Simulation summary

Experiment gives unstrained Li2O (Fm-3m) a volume of 8.26 Å³/atom (diffraction). According to PBEsol+D3(BJ), antifluorite lithia (uniaxial [001] strain of +3%) has a volume of 8 Å³ per atom.
According to DFT (LDA), SrCaCd2 (Amm2) (remark: doubtful: it relaxed to a cell whose proportions differ from the given one's by over 8%) has a density of states within about 0.2 eV of the Fermi level of 0.852 states/eV per atom and a mean Fermi velocity of 3.457 10⁵ m/s.
At the DFT-HSE06 level, BeZn3Te3S (Cm) shows a calculated smallest direct gap of 2.489 eV.
At the rVV10 level, antimony(III) oxide (P21/c, No. 14) ((010) biaxial strain, ε = -3.6%) shows a lowest optical phonon at the zone centre (negative if imaginary) of 26.37 cm⁻¹.
According to DFT-HSE06, ZnCdSn2P3As (P1, No. 1) ((001) in-plane biaxial strain of +2%, no out-of-plane cell relaxation) has a calculated smallest direct gap of 0.909 eV, an energy relative to the unstrained cell of 8.631 meV/atom and a mean in-plane stress, positive in tension of 2.667 GPa.
According to DFT-HSE06, η-manganese(II) nitride (uniaxial [001] strain of -1.6%) has a magnetic moment of 0.0 μB per atom.
At the MACE-MPA-0 (machine-learned potential) level, Sr3BPO3 (P63/mmc, No. 194) shows a formation energy of -2.4 eV per atom.
According to r²SCAN+SOC, Be4Zn2S3Se3 (P3m1, No. 156) has a calculated smallest direct gap of 2.966 eV.
At the PET-OMAD-S (machine-learned potential) level, Cs2NaIrCl6 (P-3m1, No. 164) shows a formation energy of -1.5 eV per atom.
According to evGW@r²SCAN, Sc2Se2Te (Immm) (+1.5% biaxial strain in the (100) plane) has a calculated smallest direct gap of 3.057 eV.
According to SevenNet-l3i5 (machine-learned potential), TiTaC (I41md) has a volume of 14 Å³ per atom.
At the DFT-r2SCAN level, Ag3TiF7 (R3m) (+1% uniaxial strain along [11-20]) shows a lowest optical phonon at the zone centre (negative if imaginary) of 63.76 cm⁻¹, a mean electronic relative permittivity of 3.443 and a long-wavelength refractive index (mean over directions) of 1.855.
According to TM, Mo4RuAlN2 (P-6m2) has a density of states within about 0.2 eV of the Fermi level of 0.687 states/eV per atom.
According to B3PW91, PbBi2ZrO6 (R3, No. 146) has a calculated smallest direct gap of 3.918 eV.
According to PET-OMat-S (machine-learned potential), SrPb2Bi (P4/mmm) (+1.6% biaxial strain in the (110) plane) has a volume of 33 Å³ per atom.
At the r²SCAN-L level, Cd2PtAg (P4/mmm, No. 123) shows a density of states within about 0.2 eV of the Fermi level of 0.306 states/eV per atom.
According to DFT-PBEsol, NaLuO2 (P63/mmc, No. 194) (pressure: 6 GPa) has a volume of 12 Å³ per atom.
According to DFT-r2SCAN, CaSnTeO6 (P312, No. 149) has a formation energy of -1.9 eV per atom.
At the r²SCAN+rVV10 level, Zr2CO (R-3m, No. 166) shows a formation energy of -2.0 eV per atom.
At the r²SCAN+D3(BJ) level, GaAl3PAs3 (Cm, No. 8) shows a calculated smallest direct gap of 2.125 eV.
According to DFT-HSE06, Mo2RuAg (P4mm, No. 99) (remark: doubtful: it includes the strain energy of another functional's geometry) has a formation energy of 0.5 eV per atom.
According to DFT-HSE06, Y2Cu2Te (P-6m2, No. 187) has a volume of 23 Å³ per atom.
Experiment gives GaSe (P63mc) a band gap of 3.5 eV (film, 1 layer, 77 K, scanning tunnelling spectroscopy). At the PBEsol+D3 level, 4H-gallium(II) selenide shows a calculated smallest direct gap of 0.779 eV.
According to MACE-MPA-0 (machine-learned potential), WPd2Ag (P4/mmm) (-0.75% biaxial strain in the (001) plane) has a lowest optical phonon at the zone centre (negative if imaginary) of 77.66 cm⁻¹.